Calculated properties

Formula & Space group & Case & Functional & Result & observed \\
\hline
Cu3VSe4 & P-43m & - & DFT (r2SCAN) & cell parameter a 5.584 Å & a = 5.564 Å (X-ray diffraction) \\
In2S3 & Pbam & - & r2SCAN+D3(BJ) & cell parameter a 9.564 Å; b-axis lattice constant 13.19 Å; unit-cell parameter c 3.796 Å & - \\
TiLi2F6 & P-31m, no. 162 & - & DFT-PBEsol & cell parameter a 4.876 Å; unit-cell parameter c 4.429 Å; volumetric mass density 3.200 g/cm³; average nearest-neighbor distance 1.911 Å; average nearest-neighbor distance around Li (CN = 6) 2.016 Å & a = 4.88, c = 4.55 Å (Li2ZrF6 type, high-pressure phase) \\
Sn3AgAu3 & R-3, no. 148 & - & DFT (r2SCAN) & cell parameter a 8.108 Å; unit-cell parameter c 17.41 Å; volumetric mass density 10.60 g/cm³; average nearest-neighbor distance 2.759 Å; smallest interatomic separation 2.738 Å & - \\
MgGeP2 & I-42d, no. 122 & Mn-on-Ge substitution (Mn_{Ge}), 1 in 8 & DFT (r2SCAN) & cell parameter a 5.771 Å; unit-cell parameter c 10.57 Å; average distance from the dopant site to its 4 nearest neighbors 2.300 Å; relative variation of the volume per atom -0.279 % & - \\
Ca2Zn3Ga4Si & C222 & Al substituting for Ga (site 3 of 3), 1 in 12 & DFT (r2SCAN) & cell parameter a 5.825 Å; b-axis lattice constant 5.828 Å; unit-cell parameter c 11.00 Å; average distance from the dopant site to its 5 nearest neighbors 2.544 Å; relative variation of the volume per atom 0.325 % & - \\
Mo2W2S5Te3 & P3m1, no. 156 & - & r2SCAN+rVV10 & cell parameter a 3.300 Å; unit-cell parameter c 26.14 Å & - \\
Li2O & Fm-3m & Pd substituting for Li, 1 in 32 & DFT (r2SCAN) & cell parameter a 4.629 Å; average distance from the dopant site to its 4 nearest neighbors 2.229 Å; relative variation of the volume per atom 3.715 % & - \\
ordered NiSe0.5S1.5 & - & Te-on-Se substitution (Te_{Se}) in a sheet, 1 in 6 & DFT (r2SCAN) & cell parameter a 6.725 Å; thickness between the outermost atoms 2.966 Å; average distance from the dopant site to its 3 nearest neighbors 2.522 Å; per-atom area change ΔA/A0 0.564 % & - \\
Sn3TeSe8 & - & two-dimensional structure & DFT (r2SCAN) & cell parameter a 7.731 Å; thickness between the outermost atoms 3.209 Å & - \\
WFr2OCl5 & I4mm, no. 107 & F-on-O substitution (F_{O}), 1 in 4 & DFT (r2SCAN) & cell parameter a 7.330 Å; unit-cell parameter c 10.59 Å; ⟨dNN⟩ at the dopant site 1.877 Å; relative variation of the volume per atom 0.580 % & - \\
AlMn4W & F-43m, no. 216 & Fe-on-Mn substitution (Fe_{Mn}), 1 in 16 & DFT-PBEsol & cell parameter a 6.573 Å; average distance from the dopant site to its 6 nearest neighbors 2.332 Å; relative variation of the volume per atom 0.055 % & - \\
RhVTa2 & P42/mmc, no. 131 & Ti-on-Ta substitution (Ti_{Ta}), 1 in 16 & DFT (r2SCAN) & cell parameter a 5.058 Å; unit-cell parameter c 4.950 Å; average distance from the dopant site to its 14 nearest neighbors 2.909 Å; relative variation of the volume per atom -0.474 % & - \\
ordered Zr0.25Ti0.75O2 & P-4m2, no. 115 & - & DFT (r2SCAN) & cell parameter a 3.836 Å; unit-cell parameter c 9.888 Å & - \\
HfAt4 & P-1, no. 2 & - & r2SCAN+D3(BJ) & cell parameter a 7.293 Å; b-axis lattice constant 8.225 Å; unit-cell parameter c 8.225 Å & - \\
AgAlTe2 & I-42d & Mo substituting for Al, 1 in 8 & hybrid DFT (HSE06) & cell parameter a 6.379 Å; unit-cell parameter c 12.15 Å; average distance from the dopant site to its 4 nearest neighbors 2.641 Å; relative variation of the volume per atom 0.210 % & - \\